Calculations on Zn2SSe (P-4m2) with Stillinger-Weber (force field) yield an atomic volume of 21 Å3/atom. With DFT (PBEsol), we obtain for WC-type niobium nitride (-1.5% biaxial strain in the (0001) plane) an atomic volume of 10 Å3/atom. In the lab, unstrained NbN (P-6m2) shows a volume of 10.44 Å³/atom (diffraction). Calculations on SnCa6Sr (P4/mmm, tetragonal) with DFT-LDA yield an atomic volume of 34 Å3/atom. With DFT (PBEsol), we obtain for Al5InAs6 (P3m1, trigonal) an atomic volume of 24 Å3/atom. With r²SCAN+D3(BJ), we obtain for Ga5Al3Se8 (P3m1) (-2% biaxial strain in the (0001) plane) an atomic volume of 24 Å3/atom. With PET-OMat-S (machine-learned potential), we obtain for Ni7Pt (C2/m, monoclinic) an atomic volume of 11 Å3/atom. Calculations on SnBaO2 (P4mm, tetragonal) with DFT-LDA (remark: doubtful: it relaxed to a cell whose proportions differ from the given one's by over 8%) yield an atomic volume of 17 Å3/atom. Calculations on Zn3Cd2SeTe4 (R3m, rhombohedral) (at 0.5 GPa) with PET-MAD-S 1.6+D3(BJ) (machine-learned potential) yield an atomic volume of 29 Å3/atom. Calculations on sodium iridate (C2/m, monoclinic) (-1.5% biaxial strain in the (001) plane) with SevenNet-0 (machine-learned potential) yield an atomic volume of 12 Å3/atom. Calculations on Al4Ni3Pt (P4/mmm, tetragonal) (-4.5% uniaxial strain along [110]) with SevenNet-0 (machine-learned potential) yield an atomic volume of 13 Å3/atom. Calculations on RuIr2CoSi4 (Pm, monoclinic) (at 12 GPa) with DFT (PBE) yield an atomic volume of 13 Å3/atom. Calculations on Ta4ZrC5 (C2/m, monoclinic) (-1.2% biaxial strain in the (001) plane) with DFT (PBE) yield an atomic volume of 11 Å3/atom. Calculations on NbTaLiKO6 (C2, monoclinic) with optB88-vdW yield an atomic volume of 14 Å3/atom. Calculations on Hf5C4N (R-3m, rhombohedral) (+3.6% biaxial strain in the (0001) plane) with DFT (PBEsol) yield an atomic volume of 13 Å3/atom. With DFT (PBEsol), we obtain for LiAl (P-6m2, hexagonal) an atomic volume of 16 Å3/atom. Calculations on β-lead dioxide with PET-OMat-S (machine-learned potential) yield an atomic volume of 15 Å3/atom. When it is measured, the volume is 13.88 Å³/atom (diffraction). Calculations on chalcopyrite-type zinc tin antimonide (+0.8% uniaxial strain along [001]) with PET-MAD-S 1.6 (machine-learned potential) yield an atomic volume of 32 Å3/atom. Calculations on AlRu2Nb (P4/mmm, tetragonal) (+2.4% uniaxial strain along [100]) with DFT (PBE) yield an atomic volume of 15 Å3/atom. In the lab, unstrained AlRu2Nb (Fm-3m) shows a volume of 14.43 Å³/atom (diffraction). With DFT-LDA, we obtain for GaInAsSb (R3m) an atomic volume of 28 Å3/atom. Calculations on TiZrBa2O6 (Fm-3m, cubic) (-0.5% uniaxial strain along [110]) with rigid-ion Morse (force field) yield an atomic volume of 14 Å3/atom. With DFT (PBE), we obtain for NiAgSn2Al2 (P-6m2) an atomic volume of 20 Å3/atom. With vdW-DF2, we obtain for Hf5N5O2 (C2/m, monoclinic) (-1% uniaxial strain along [010]) an atomic volume of 12 Å3/atom. Calculations on Nb2TiN3 (C2/c, monoclinic) with PET-MAD-S 1.6 (machine-learned potential) yield an atomic volume of 10 Å3/atom. With r²SCAN+D4, we obtain for selenium (Pm-3m, cubic) an atomic volume of 22 Å3/atom. In experiments on Se (P21/c), the volume is 29.25 Å³/atom (150 K, diffraction).